DFT results

At the PBE level, a neutral H interstitial in C15 MgZn2 (space group Fd-3m) (24-atom cell) shows a density of states N(E) averaged over approximately EF ± 0.4 eV of 0.286 states/eV per atom.
At the PBE level, SnGe3Se2Te2 (space group Pm) shows a calculated energy band gap of 0.3 eV.
According to PBE, the (11-20) face of In2SbBi (space group R3m) (4.8 Å film) has a calculated energy band gap of 0.9 eV.
At the PW91 level, an atomically thin sheet of 3R-molybdenum ditelluride (1 layer) shows a valence band maximum below the vacuum level of 4.9 eV. When MoTe2 (P63/mmc) is measured, the ionisation energy is 4.9 eV ((0001) face, photoemission).
According to r²SCAN, neutral antisite Zr on the Hf sublattice in HfZrC2 (space group R-3m) (28-atom cell) (remark: doubtful) has a density of states N(E) averaged over approximately EF ± 0.4 eV of 0.124 states/eV per atom.
According to r2SCAN+D3(BJ)-ATM, GeSi2C2Sn (space group P3m1) has a calculated energy band gap of 0.0 eV.
According to SevenNet-l3i5+D3(BJ) (machine-learned potential), wolframite-type ScTaO4 (space group P2/c) has an E_f of -3.2 eV/atom.
According to rVV10, GeGaSbTe4 (space group R3m) (remark: doubtful) has a density of states N(E) averaged over approximately EF ± 0.2 eV of 0.663 states/eV per atom.
At the rVV10 level, the (001) surface of NiSi (space group Pmmn) (4.7 Å film) shows a workfunction of 4.6 eV. As measured, NiSi (Pnma) has a work function of 4.82 eV.
According to PBEsol, Ag5PS4Cl2 (space group Amm2) has a cell parameter a of 7.307 angstrom, a unit-cell edge length b of 11.10 angstrom and a c-axis length of 6.070 angstrom. In experiments on it, a = 7.44, b = 11.17, c = 6.3 Å (single crystal, 296 K, single-crystal X-ray diffraction, on the paper's own axes).
According to WC, substitutional Sn on the Si site in 3C-silicon carbide (1 in 16) (remark: doubtful: it includes the strain energy of another functional's geometry) has a substitution energy E_sub of 2.8 eV.
According to PBE, Ta3NbCr2N6 (space group P3) (remark: doubtful: it includes the strain energy of another functional's geometry) has a mixing energy relative to TaNbN2 and TaCrN2 in the P-6 structure of -2.622 meV per atom.
According to PBEsol, the (100) face of MgZn4S5 (space group I-4) (4.3 Å film) has an electron affinity of 4.2 eV.
According to PBEsol, the neutral S vacancy (3-fold site) in Cs4Au6S5 (space group P31m) (30-atom cell) has an average nearest-neighbor outward relaxation at the defect site of -0.275 angstrom and a largest host-atom relaxation distance of 0.496 angstrom.
According to HSE06@PBE, the (001) face of m-hafnium dioxide (10.3 Å film) has a calculated energy band gap of 5.6 eV. When bulk HfO2 (P21/c) is measured, the band gap is 5.9 eV.
At the PBE level, neutral antisite Ga on the P sublattice in GaAl4PAs4 (space group R3m) (40-atom cell, from the pure elements) (remark: doubtful) shows an E_f of 3.1 eV.
At the MACE-MPA-0+D3(BJ) (machine-learned potential) level, YOI (space group P4/nmm) shows a cell volume per atom of 24 A^3/atom.
At the PET-OMat-S (machine-learned potential) level, delta-titanium mononitride shows an E_f of -1.8 eV/atom. Measurements on it find a formation enthalpy of -337.86 kJ/mol (298 K).
At the LDA level, HfMn3Fe3Si6 (space group P2) (remark: not the ground state; doubtful: it includes the strain energy of another functional's geometry) shows an E_f of -0.6 eV/atom.
According to PBE, the (0001) surface of A-type Lu2O3 (space group P-3m1) (17.2 Å film) (remark: doubtful: it includes the strain energy of another functional's geometry) has a surface energy per unit area of 0.6 J/m2.
According to PW91, the (100) face of theta-aluminium oxide (space group C2/m) (5.8 Å film) has an electron affinity of 3.0 eV. In the lab, Al2O3 (amorphous) shows an electron affinity of 3 eV.
According to PBEsol, spinel cadmium aluminate (space group Fd-3m) has an E_f of -2.5 eV/atom. Experiment gives it a formation enthalpy of -1917 kJ/mol (298 K, Kubaschewski's thermochemical tables).
At the PBEsol level, the neutral N vacancy in willemite-II silicon nitride (28-atom cell) shows a total spin magnetic moment of the cell of 0.999 μ_B and a maximum spin magnetic moment on a single atom of 0.092 μ_B.
At the PBE+D3(BJ) level, NbOBrI (space group C2) shows a calculated energy band gap of 0.7 eV.